Formula  Space group  Case  measured  Method  Remark  Result
AuCuSn2  No. 164  -3.6% uniaxial strain along [0001]  -  DFT (PBEsol)  without LO-TO splitting  ω_max(Γ) 255 1/cm
ordered AlP0.5As0.5  No. 46  -  -  r2SCAN meta-GGA  -  formation energy from the elements -0.7 eV atom⁻¹
B11 ZrAg  P4/nmm  -  volume = 19.85 Å³/atom (diffraction)  DFT (PBE)  -  V/N 20 Å³ per atom
ordered SnS0.8Se0.2  No. 71  -2% biaxial strain in the (001) plane  -  PET-MAD-S 1.6 (machine-learned potential)  -  elastic strain energy 6.401 meV/atom; ⟨σ∥⟩ (tension positive) -2.039 GPa